Computed values

Crystal	Symmetry	System	Functional	Computed band gap [eV]	lab value
rock-salt NaF	-	-	PBE+D3(BJ)	6.26	band gap = 11.5 eV
Hf2ZrGeO8	P2/m	-	DFT (r2SCAN)	3.22	-
Sr3TiMoO7	I4mm	+3% biaxial strain in the (100) plane, other dimensions held	DFT (PBE)	0.00	-
CdI2-type HfS2	-	-	GW (G0W0 from PBE)	1.71	band gap = 2.0 eV (1T layered)
La4As3	I-43d	with the lattice vectors of La4Sb3	vdW-DF-cx	0.00	unstrained La4As3 (anti-Th3P4 type, I-43d): band gap = 0 eV (a metal, no gap)
KLaTi2O6	Pmm2	-	DFT (PBEsol)	1.90	-
CdSnO2	Pm	-	HSE06@PBE	0.77	-
LiCuS2	Pnnm	-4.5% biaxial strain parallel to (010)	hybrid DFT (HSE06)	0.95	-
TiSiO4	Cmmm	-	GW (G0W0 from PBE)	2.82	-
Sc3GaAl2N6	Cm	+3.38% shear strain between [100] and [001]	DFT (r2SCAN)	2.94	-
WSe3	P4/nmm	-	PW91	0.00	-
Pb2TiO4	I4/mmm	-	HSEsol	2.35	-
cubic perovskite CsCdBr3	-	with the lattice vectors of CsGeBr3	hybrid DFT (HSE06)	1.90	unstrained CsCdBr3 (P63/mmc): optical gap = 4.1 eV (experimental value quoted from earlier work)
MoReS3Se	P3m1	+3% biaxial strain parallel to (0001)	DFT (r2SCAN)	0.00	-
YGa3N4	Pm-3m	-	DFT (PBEsol)	0.00	-
orthorhombic tridymite (SiO2)	C2221	+1.5% axial strain in the [010] direction	DFT (PBEsol)	5.59	unstrained SiO2 (phase not stated): band gap = 9.0 eV (300 K)